Simulation summary

## monoclinic Na$_2$MgZrSe$_4$ [P2/m, monoclinic]
DFT-PBEsol results
remark: doubtful
ε$_s$: 40.1

## monoclinic BaH$_4$O$_2$BrCl [Cm, monoclinic]
DFT-PBEsol results
ε$_s$: 4.6

## monoclinic CaMg$_3$SnN$_4$ [Cm, monoclinic]
DFT-PBEsol results
remark: doubtful
ε$_s$: 27.9

## Sr2OI2 [Ibam], +1% biaxial strain in the (100) plane
DFT-r2SCAN results
ε$_s$: 10.3

## tetragonal Ga$_2$SiSe [I-42d, tetragonal], -1% biaxial strain in the (100) plane
DFT-PBEsol results
remark: doubtful
ε$_s$: 16.2

## B3 AlAs, +2% biaxial strain in the (111) plane, other dimensions held
PBEsol+D4 results
ε$_s$: 11.8
observed: unstrained AlAs (F-43m): static permittivity 10.06 (300 K, derived from the measured refractive index)

## hexagonal InGaYP$_3$ [P6$_3$mc, hexagonal]
DFT-r2SCAN results
remark: doubtful
ε$_s$: 12.5

## ZnInGaTe4 [I-4]
r²SCAN+D4 results
remark: doubtful
ε$_s$: 11.8

## Y2GeO5 [Cmc21], +2% biaxial strain in the (001) plane
DFT-PBEsol results
ε$_s$: 15.2

## elpasolite K$_2$LiAlH$_6$, -0.8% biaxial strain in the (001) plane
r²SCAN+D3(BJ)-ATM results
ε$_s$: 8.4

## hexagonal Zn$_4$InGaO$_7$ [P6$_3$/mmc, hexagonal], -2.4% biaxial strain in the (11-20) plane
DFT-r2SCAN results
ε$_s$: 10.1

## LiScAuAl [F-43m]
DFT-PBEsol results
ε$_s$: 24.5

## monoclinic CsRbYInO$_4$ [P2/m, monoclinic]
r²SCAN+D3(BJ) results
ε$_s$: 13.9

## tetragonal Rb$_2$Ca$_2$SbBi [P4mm, tetragonal]
r²SCAN+D4 results
ε$_s$: 10.6

## BeCd3S2Se2 [R3m], +1% biaxial strain in the (10-10) plane, other dimensions held
DFT-PBEsol results
remark: doubtful
ε$_s$: 10.6

## rhombohedral Mg$_2$Cd$_3$S$_5$ [R3m, rhombohedral], at 2 GPa
DFT-r2SCAN results
ε$_s$: 7.5